CdGaBO4 [I-4] / HSE06 / computed band gap: 4.28 eV
strontium hafnium oxide Sr2HfO4 [P42/ncm] / HSE06 / computed band gap: 5.41 eV
ilmenite-type ZnTiO3 [R-3] / DD-r2SCANH with spin-orbit coupling / computed band gap: 5.36 eV; vs expt.: band gap 3.1 eV
LaGeSe3 [P21/c] / r2SCAN / computed band gap: 1.84 eV
sodium niobium oxide NaNb8O14 [Pbam] / r2SCAN / computed band gap: 0.00 eV
YRuIn2 intermetallic [Cmcm] / r2SCAN / computed band gap: 0.00 eV
KAg2PS4 [I-42m] / an optimally tuned hybrid with spin-orbit coupling / computed band gap: 2.86 eV; vs expt.: band gap 2.92 eV (powder, optical absorption edge)
Bi3InS6 [P21/m] / G0W0 with spin-orbit coupling / computed band gap: 1.50 eV
strontium magnesium uranium oxide Sr2MgUO6 [P21/c] / HSE06 / computed band gap: 4.12 eV
calcium lead molybdenum oxide Ca7PbMo8O32 [I-4] / r2SCAN / computed band gap: 3.33 eV
ordered InSb0.5P0.5 [P-4m2] / HSE06 / computed band gap: 0.33 eV
Sr2FeCrAsO3 [P4/nmm] / HSE06 / computed band gap: 1.19 eV
bismuth scandium aluminum nitride BiSc12Al11N24 [Pm] / HSE06 / computed band gap: 2.42 eV
BaGaF5 [P212121] / G0W0 with spin-orbit coupling / computed band gap: 10.70 eV
calcium rhodium vanadium oxide Ca12RhV7O32 [P1] / HSE06 / computed band gap: 2.79 eV
Bi8Al16TeSe31 [P1] / HSEsol / computed band gap: 2.87 eV
hafnium silicide Hf2Si [I4/mcm] / r2SCAN / computed band gap: 0.00 eV
strontium calcium phosphide Sr2CaP4 [Fdd2] / r2SCAN / computed band gap: 1.15 eV
Sr4PtO6 [R-3c] / HSE06 / computed band gap: 3.96 eV
anatase-type TaON / DD-r2SCANH with spin-orbit coupling / computed band gap: 2.92 eV; vs expt.: TaON (phase not stated): band gap 2.4 eV (approximate)
Tm2GeS [R-3m] / HSE06 (remark: 4f levels left out) / computed band gap: 0.00 eV
yttrium scandium indium sulfide YSc24In7S48 [R3] / r2SCANh / computed band gap: 2.38 eV
K3As2Te4 [P21/c] / DD-RSH-CAM with spin-orbit coupling / computed band gap: 2.21 eV
Ca3Ti2O7 [Cmc21] / HSE06 / computed band gap: 4.09 eV; vs expt.: band gap 3.94 eV (single crystal, 300 K, optical absorption)
Pt8Pb intermetallic [C2/m], spin-restricted / r2SCAN / computed band gap: 0.00 eV
HgAl4P4Se [R3m] / HSE06 / computed band gap: 1.80 eV
Ag8Hg7CrSb8Se16 [P1] / HSE06 / computed band gap: 0.36 eV
Ce2Ni4Ga3 intermetallic [Cmce] / r2SCAN / computed band gap: 0.00 eV
BaSr2Ag intermetallic [Pnma] / r2SCAN / computed band gap: 0.00 eV
ordered Mg0.25Hg0.75S [P-43m] / HSE06 / computed band gap: 1.34 eV
Fe5Pt [Cmmm] / r2SCAN / computed band gap: 0.00 eV
copper cadmium aluminum telluride CuCdAlTe3 [Cm] / DD-r2SCANH with spin-orbit coupling / computed band gap: 1.55 eV